When BaSe3 (P-421m) is measured, the volume is 28.15 Å³/atom (diffraction). With TM, we obtain for BaSe₃ in Cmcm, No. 63 a volume of 32.7 Å³/atom.